Computed values

r2SCAN predicts that Y2AgCuO4 (P-6m2) has a density ρ of 5.39 g/cc, an energy above the convex hull of competing phases of 76 meV per atom and an atomisation energy per atom of 5.83 eV per atom.
r2SCAN gives SrP2Se6 (I4/mcm) a ΔE_f of -0.62 eV per atom.
r2SCAN predicts that Sc2MoN (P4/nmm) has a density ρ of 5.48 g/cc, an energy above the convex hull of competing phases of 25 meV per atom, an atomisation energy per atom of 5.69 eV per atom and a density of states at the Fermi energy of 0.41 per eV per atom.
r2SCAN predicts that Sc2Co3Ru (R-3m) (no spin) has a shear modulus of 64.1 GPa and a tensile modulus of 172 GPa.
r2SCAN gives orthorhombic Al2Mg2O5 (Cmcm, orthorhombic) a density ρ of 3.60 g/cc, an energy above the convex hull of competing phases of 37 meV per atom and an atomisation energy per atom of 5.91 eV per atom.
r2SCAN+rVV10 predicts that orthorhombic NbNi3P3 (Pbam, orthorhombic) has an average volume per atom of 12.9 Å^3/atom.
r2SCAN gives LiTi2(PO4)3 (R-3c) an average volume per atom of 12.2 Å^3/atom. As measured, it has a volume of 12.11 Å³/atom (diffraction).
r2SCAN predicts that SrNbO2 (I4/mmm) has a largest local moment of 0.32 μ_B, a saturation magnetization of 0.01 T, an absolute spin polarisation at the Fermi level of 6 % and an E(lowest non-FM order) − E(FM) of -6 meV per magnetic atom.